First-principles data

| crystal | space group | case | experimental value | method | remark | result |
|---|---|---|---|---|---|---|
| SnGeSi | Imm2, orthorhombic | +3% [100] uniaxial strain, lateral dimensions fixed | - | GFN1-xTB (tight binding) | - | strain energy per atom 7.625 meV/atom; σ_uniaxial (tensile > 0) 3.000 GPa |
| lead tin hafnium oxide (Pb₂SnHfO₆) | P4mm, tetragonal | - | - | SevenNet-l3i5 (machine-learned potential) | - | E_form -2.0 eV atom⁻¹ |
| ordered Ba₀.₅Ca₀.₅O | R3̄m, rhombohedral | - | - | PBEsol | - | softest optical mode frequency at q = 0 (negative if unstable) -189.4 1/cm |
| 4H-silicon carbide | - | +1.5% isotropic strain within the (0001) plane | unstrained SiC (24-layer polytype, R3m): volume 10.37 Å³/atom (diffraction) | Vashishta (force field) | - | average volume per atom 10 A^3/atom |
| cadmium titanium chloride (CdTiCl₆) | R3̄m, rhombohedral | - | - | rev-vdW-DF2 | - | average volume per atom 31 A^3/atom |
| tin monoselenide (SnSe) | - | 2D slab, ε_biax = +1.5% in plane | - | WC | - | theoretical minimum vertical band gap 0.812 eV |
| strontium hafnium manganese oxide (Sr₂HfMnO₆) | P4/mmm, tetragonal | +2.4% isotropic strain within the (001) plane | - | PBEsol | not the ground state; doubtful | density of states within about 0.2 eV of the Fermi energy 0.208 states/eV per atom; spin polarization around the Fermi energy 92.55 %; strain energy per atom 15.61 meV/atom |
| In₃P₂As | Cc, monoclinic | +1% [001] uniaxial strain, lateral dimensions fixed | - | PBE0@PBE | - | theoretical band gap 1.5 eV |
| cesium hexafluorostannate (Cs₂SnF₆) | P3̄m1, trigonal | - | - | PBEsol | - | elastic stiffness constant C33 35.43 GPa; elastic stiffness constant C44 13.40 GPa; ν_VRH 0.288; polycrystalline P-wave velocity 3.032 km s⁻¹; shear sound speed (polycrystalline) 1.654 km s⁻¹; θ_D from elastic constants 205.7 K |
| hafnium tin oxide (Hf₂SnO₆) | Immm, orthorhombic | - | - | PBEsol | - | average volume per atom 11 A^3/atom |
| Zn3Al5 | P2/m | on the lattice of Cd3Al5 | - | optB88-vdW | doubtful | density of states within about 0.2 eV of the Fermi energy 0.398 states/eV per atom |
| ordered In₀.₆Al₀.₄As₀.₄Sb₀.₆ | R3m, rhombohedral | -2% isotropic strain within the (0001) plane | - | PET-OMat-S (machine-learned potential) | - | average volume per atom 30 A^3/atom |
| Ba₂Mn₂Sb₂O | P6₃/mmc, hexagonal | - | a = 4.703, c = 19.94 Å (295 K, powder X-ray diffraction) | PBEsol | - | lattice parameter a 4.645 Å; c-axis length 19.65 Å; mass per unit volume 5.826 g/cm³; average nearest-neighbor distance ⟨d_NN⟩ 2.522 Å; shortest Ba nearest-neighbour distance 2.682 Å; largest Ba–ligand distance in the first coordination shell 3.497 Å |
| ordered Zr₀.₂₅Ti₁.₇₅N | Amm2, orthorhombic | -2% axial strain in the [001] direction | - | RPBE | - | density of states within about 0.4 eV of the Fermi energy 0.541 states/eV per atom; strain energy per atom 5.558 meV/atom; σ_uniaxial (tensile > 0) -6.997 GPa |
| CdI2-type magnesium bromide | - | - | band gap 8.2 eV | HSE06@PBE | - | theoretical band gap 5.6 eV |
| niobium monocarbide (NbC) | F4̄3m, cubic | +1.5% [111] uniaxial strain, lateral dimensions fixed | unstrained NbC (Fm-3m): band gap 0 eV (a metal, no gap) | PBEsol | - | theoretical band gap 0.0 eV |